Within PBE, Ba₂PTaS₆ in R-3 is found to have a ρ of 4.871 g/cc, a mean nearest-neighbour distance of 2.596 angstrom, a unit-cell edge length a of 6.950 angstrom, a c lattice constant of 16.60 angstrom and a ⟨d⟩ from the P site to its 6 NNs of 2.458 angstrom. LiInPCl in P2/m (P = 3 GPa) was studied in PBEsol, where its ρ equals 4.159 g/cc, its mean nearest-neighbour distance equals 2.516 angstrom and its mean first-shell distance at the Li site equals 2.549 angstrom. Within PBE, Pt (-1% equibiaxial strain in (001)) is found to have a ρ of 20.86 g/cc, a mean nearest-neighbour distance of 2.777 angstrom, a shortest Pt–X distance (X in the first shell) of 2.777 angstrom, a longest Pt bond length in the first coordination shell of 2.812 angstrom and a lattice strain Δd/d$_{0}$ of the (001) planes of 1.484 %. As measured, unstrained Pt (cubic, Fm-3m) has a density of 21.5 g/cm³ (298 K). Within PBE, NaLiGe2 in C2 is found to have a ρ of 3.455 g/cc, a mean nearest-neighbour distance of 2.679 angstrom, a unit-cell edge length a of 10.10 angstrom, a b of 5.175 angstrom, a c lattice constant of 9.754 angstrom and a conventional-cell β of 97.61 deg. YTiO$_{3}$ in Pm-3m was studied in PBEsol, where its ρ equals 5.411 g/cc, its mean nearest-neighbour distance equals 2.080 angstrom, its unit-cell edge length a equals 3.842 angstrom and its ⟨d⟩ from the Ti site to its 6 NNs equals 1.921 angstrom. A15 V$_{3}$Al (AFM, alternating (111) planes) was studied in PBE, where its ρ equals 5.382 g/cc and its mean nearest-neighbour distance equals 2.478 angstrom. Within PBEsol, Zr$_{4}$CSb$_{4}$ in I4/mmm is found to have a ρ of 5.335 g/cc, a mean nearest-neighbour distance of 2.636 angstrom, a unit-cell edge length a of 4.555 angstrom, a c lattice constant of 25.92 angstrom and a mean first-shell distance at the Sb site of 2.918 angstrom. CaPd$_{2}$Ge$_{2}$ in I4/mmm was studied in PBEsol, where its ρ equals 7.193 g/cc, its mean nearest-neighbour distance equals 2.642 angstrom, its unit-cell edge length a equals 4.254 angstrom, its c lattice constant equals 10.16 angstrom and its ⟨d⟩ from the Pd site to its 4 NNs equals 2.489 angstrom. Experimentally, it has a = 4.322, c = 9.967 Å (ThCr2Si2-type tetragonal, 300 K, powder XRD). Within PBE+D3(BJ), ScNbP$_{2}$Cl$_{2}$ in Pm is found to have a ρ of 4.143 g/cc, a mean nearest-neighbour distance of 2.481 angstrom, a unit-cell edge length a of 4.620 angstrom, a b of 3.642 angstrom, a c lattice constant of 6.588 angstrom and a conventional-cell β of 101.8 deg. Within PBEsol, MgHgTe$_{2}$ in R3m is found to have a ρ of 5.865 g/cc, a mean nearest-neighbour distance of 2.798 angstrom, a unit-cell edge length a of 4.598 angstrom, a c lattice constant of 22.28 angstrom and a ⟨d⟩ from the Hg site to its 4 NNs of 2.821 angstrom. Within PBE, Ag2CoO2 in R-3m is found to have a ρ of 8.316 g/cc, a mean nearest-neighbour distance of 2.236 angstrom, a unit-cell edge length a of 2.876 angstrom, a c lattice constant of 25.64 angstrom and a ⟨d⟩ from the Co site to its 6 NNs of 1.923 angstrom. KLiZrN$_{2}$ in P-4m2 was studied in PBE, where its ρ equals 3.070 g/cc, its mean nearest-neighbour distance equals 2.263 angstrom, its unit-cell edge length a equals 3.798 angstrom, its c lattice constant equals 6.199 angstrom and its ⟨d⟩ from the Zr site to its 4 NNs equals 2.104 angstrom. Within PBE, La$_{2}$BiAlO$_{6}$ in P4/mmm is found to have a ρ of 6.998 g/cc, a mean nearest-neighbour distance of 2.139 angstrom, a unit-cell edge length a of 4.215 angstrom, a c lattice constant of 8.143 angstrom and a ⟨d⟩ from the Bi site to its 6 NNs of 2.170 angstrom. Within PBE+D3(BJ), Sn2HfS6 in P-3m1 is found to have a ρ of 5.056 g/cc, a mean nearest-neighbour distance of 2.565 angstrom, a unit-cell edge length a of 3.643 angstrom, a c lattice constant of 17.38 angstrom and a ⟨d⟩ from the Hf site to its 6 NNs of 2.546 angstrom. Within r2SCAN, MgHgZn$_{2}$S$_{4}$ in P3m1 (ordering with P3m1 symmetry, 10% of pairs unlike) is found to have a ρ of 4.599 g/cc, a mean nearest-neighbour distance of 2.390 angstrom, a unit-cell edge length a of 3.932 angstrom and a c lattice constant of 26.10 angstrom. ZrSe$_{2}$ in P4$_{2}$/nmc was studied in PBE, where its ρ equals 5.692 g/cc, its mean nearest-neighbour distance equals 2.698 angstrom, its unit-cell edge length a equals 4.649 angstrom, its c lattice constant equals 6.725 angstrom and its ⟨d⟩ from the Se site to its 2 NNs equals 2.698 angstrom. Measurements on ZrSe2 (P-3m1) find a density of 5.47 g/cm³. Within PBEsol, AuAg in P4/mmm is found to have a ρ of 15.12 g/cc, a mean nearest-neighbour distance of 2.856 angstrom, a unit-cell edge length a of 2.856 angstrom, a c lattice constant of 4.103 angstrom and a ⟨d⟩ from the Ag site to its 12 NNs of 2.871 angstrom. Within PBEsol, In$_{6}$GaSb$_{7}$ in R3m is found to have a ρ of 5.655 g/cc, a mean nearest-neighbour distance of 2.784 angstrom, a unit-cell edge length a of 4.572 angstrom, a c lattice constant of 78.39 angstrom and a ⟨d⟩ from the Sb site to its 4 NNs of 2.800 angstrom. WVSe$_{2}$Te$_{2}$ in P-6m2 was studied in rev-vdW-DF2, where its ρ equals 7.892 g/cc, its mean nearest-neighbour distance equals 2.621 angstrom, its unit-cell edge length a equals 3.409 angstrom, its c lattice constant equals 13.54 angstrom and its ⟨d⟩ from the V site to its 6 NNs equals 2.674 angstrom. Eu$_{2}$CrMnAs$_{4}$ in Imm2 was studied in PBE, where its ρ equals 7.086 g/cc, its mean nearest-neighbour distance equals 2.729 angstrom, its unit-cell edge length a equals 3.949 angstrom, its b equals 3.975 angstrom, its c lattice constant equals 21.22 angstrom and its mean first-shell distance at the As site equals 2.803 angstrom. Within PBE, MnCoFe$_{3}$Ni$_{3}$ in P-4m2 (remark: not the ground state) is found to have a ρ of 8.273 g/cc, a mean nearest-neighbour distance of 2.485 angstrom, a unit-cell edge length a of 3.531 angstrom, a c lattice constant of 7.364 angstrom and a ⟨d⟩ from the Fe site to its 12 NNs of 2.547 angstrom. InBAl$_{2}$Sb$_{4}$ in Pm was studied in LDA, where its ρ equals 5.174 g/cc, its mean nearest-neighbour distance equals 2.484 angstrom, its unit-cell edge length a equals 6.041 angstrom, its b equals 4.189 angstrom, its c lattice constant equals 8.454 angstrom and its conventional-cell β equals 90.09 deg. Mo$_{2}$S$_{3}$Se in R3m was studied in PBE+D3(BJ), where its ρ equals 5.726 g/cc, its mean nearest-neighbour distance equals 2.421 angstrom, its unit-cell edge length a equals 3.183 angstrom, its c lattice constant equals 36.39 angstrom and its ⟨d⟩ from the Mo site to its 6 NNs equals 2.432 angstrom. Zr$_{3}$N$_{4}$ in I-43d was studied in PBE, where its ρ equals 4.872 g/cc, its mean nearest-neighbour distance equals 2.080 angstrom, its unit-cell edge length a equals 7.660 angstrom and its ⟨d⟩ from the Zr site to its 4 NNs equals 2.080 angstrom. Experiment gives Zr3N4 (cubic (c-Zr3N4), I-43d) a density of 7.15 g/cm³. rock-salt InSe in Fm-3m was studied in PBE+D3(BJ), where its ρ equals 6.461 g/cc, its mean nearest-neighbour distance equals 2.920 angstrom, its unit-cell edge length a equals 5.841 angstrom and its shortest distance between indium and a neighbouring atom equals 2.920 angstrom. Measurements on InSe (rhombohedral, R3m) find a density of 5.59 g/cm³. Within PBEsol, In2AlP2As in I-4m2 is found to have a ρ of 4.456 g/cc, a mean nearest-neighbour distance of 2.484 angstrom, a unit-cell edge length a of 4.104 angstrom, a c lattice constant of 17.41 angstrom and a ⟨d⟩ from the Al site to its 4 NNs of 2.405 angstrom. Al2MnCo in P4/mmm was studied in PBE, where its ρ equals 5.641 g/cc, its mean nearest-neighbour distance equals 2.496 angstrom, its unit-cell edge length a equals 2.815 angstrom, its c lattice constant equals 6.233 angstrom and its ⟨d⟩ from the Co site to its 12 NNs equals 2.580 angstrom. Within PBE, B-Ta$_{2}$O$_{5}$ is found to have a ρ of 8.444 g/cc, a mean nearest-neighbour distance of 1.907 angstrom, a unit-cell edge length a of 12.94 angstrom, a b of 4.928 angstrom, a c lattice constant of 5.595 angstrom and a conventional-cell β of 103.1 deg. Experimentally, it has a = 12.785, b = 4.854, c = 5.528 Å (X-ray powder diffraction, on the paper's own axes). Experimentally, Ta2O5 (phase not stated) has a density of 8.2 g/cm³ (printed as specific gravity). Mg$_{14}$AlGa in Amm2 was studied in PBEsol, where its ρ equals 2.110 g/cc, its mean nearest-neighbour distance equals 3.061 angstrom, its unit-cell edge length a equals 10.10 angstrom, its b equals 6.287 angstrom, its c lattice constant equals 10.83 angstrom and its ⟨d⟩ from the Al site to its 12 NNs equals 3.089 angstrom. Within PBE, Pb2ZrHfO6 in Cm is found to have a ρ of 8.735 g/cc, a mean nearest-neighbour distance of 2.124 angstrom, a unit-cell edge length a of 5.975 angstrom, a b of 5.905 angstrom, a c lattice constant of 8.407 angstrom and a conventional-cell β of 90.96 deg. TaMnC in I-4m2 was studied in PBEsol (remark: not the ground state), where its ρ equals 11.50 g/cc, its mean nearest-neighbour distance equals 2.007 angstrom, its unit-cell edge length a equals 4.244 angstrom, its c lattice constant equals 7.951 angstrom and its ⟨d⟩ from the Ta site to its 3 NNs equals 2.093 angstrom. RbBiZr$_{2}$O$_{6}$ in P4/mmm was studied in PBE, where its ρ equals 6.540 g/cc, its mean nearest-neighbour distance equals 2.245 angstrom, its unit-cell edge length a equals 4.178 angstrom, its c lattice constant equals 8.332 angstrom and its ⟨d⟩ from the Rb site to its 12 NNs equals 3.091 angstrom.